First-principles data

We ran HSEsol on BaZnBiH [P3m1] (on the lattice of SrZnBiH) and found that its theoretical band gap Eg is 1.35 eV.

We ran DFT-HSE06 on MgZn₃Se₄ [P-4m2] and found that its atomic volume is 23.9 Å^3/atom.

We ran HSE12s on UPdSb₂ [P4/nmm] (ε_biax = +3% in the (001) plane) and found that its theoretical band gap Eg is 0.00 eV.

When Co2Se3 [P21/m] (+0.5% uniaxial strain along [001]) is calculated with DFT-r2SCAN, the first-shell Co bond distance (max.) is 2.797 Å.

We ran PET-OMat-S (machine-learned potential) on Pd3In7 [Im-3m] and found that its heat of formation is -0.38 eV/atom. Measurements on Pd3In7 (Im-3m) find a formation enthalpy of -430 kJ/mol (at 300 K, by direct drop calorimetry).

When AgIn₄I₅ [R-3m] is calculated with DFT-r2SCAN, the atomic volume is 39.0 Å^3/atom.

When MgCoNi₃O₈ [R-3m] (ε_biax = +3% in the (11-20) plane) is calculated with DFT-PBEsol, the theoretical band gap Eg is 0.00 eV.

When Cd2ZnS2Se [P3m1] (at 4.5 GPa) is calculated with PET-MAD-S 1.6 (machine-learned potential) (remark: without LO-TO splitting), the highest-frequency Γ mode without LO–TO splitting is 332 cm^-1.

We ran DFT-HSE06 on LaBiO4 [C2/c] (+1% uniaxial strain along [010], other dimensions held) and found that its mean nearest-neighbor separation is 2.100 Å, its shortest Bi–neighbor distance in the first coordination shell is 2.020 Å and its first-shell Bi bond distance (max.) is 2.361 Å.

We ran WC on TiN (titanium mononitride) [P-6m2] and found that its net magnetization is 0.23 μB/atom.

When Ti₂CrPt₉ [P4/mmm] is calculated with MACE-MPA-0 (machine-learned potential), the heat of formation is -0.67 eV/atom.

We ran SevenNet-l3i5 (machine-learned potential) on La₃Si₂C₂ [I4/mmm] and found that its atomic volume is 21.2 Å^3/atom.

We ran MACE-MPA-0 (machine-learned potential) on AgGa2PSe2 [I-4m2] (-0.5% biaxial strain in the (001) plane) and found that its energy relative to the unstrained structure is 0.257 meV atom⁻¹ and its mean in-plane stress σ∥ (positive = tensile) is -0.343 GPa.

We ran DFT (LDA) on Pt₂Au [Fd-3m] and found that its heat of formation is 0.27 eV/atom.

We ran DFT-r2SCAN on Li₂HgGeS₃Se [Cm] and found that its electron effective mass is 0.21 m_e.

We ran AM05 on HgTe [P63/mmc] (remark: doubtful: it relaxed to a cell whose proportions differ from the given one's by over 8%) and found that its N(E) within ~0.2 eV of EF is 0.487 states/eV per atom and its average band velocity magnitude at EF is 2.299 10⁵ m/s.